Crystal; Space group; System; Theory; Volume [Å³ per atom]; observed
tetragonal ZrNbN₂; P4/mmm, tetragonal; uniaxial strain ε = +2% along [001]; PET-OMat-S (machine-learned potential); 11.7; -
orthorhombic K₂AgTaS₄; Fddd, orthorhombic; -; revPBE; 31.2; volume = 27.69 Å³/atom (diffraction)